crystal, space group, case, functional, calculated minimum direct energy gap [eV], observed
ScAlN2, "P3m1, no. 156", -, GW (G0W0@PBE), 4.463, -
Ba2SnZrO6, "P4/mmm, no. 123", -, PBE, 2.697, "BaZr0.5Sn0.5O3 (alloy, Pm-3m): band gap 4.2 eV (UV-vis diffuse reflectance at room temperature)"
tetragonal lead(II) titanate, -, on the lattice of BaTiO3, LDA, 1.740, -
TaSbO5, "P2/m, no. 10", +2.4% biaxial strain in the (001) plane, PBE, 0.702, -
rocksalt caesium chloride, "Fm-3m, no. 225", -, GW (G0W0@PBE), 7.704, "CsCl (CsCl type, Pm-3m): band gap 8.3 eV (mostly low-temperature values)"
BT2, "C2, no. 5", -1.2% biaxial strain in the (100) plane, PBE0, 4.801, -
dirubidium trisulfide, "Cmc21, no. 36", -, PBE, 1.385, -
ZrSeTe, -, sheet, r²SCAN, 1.118, -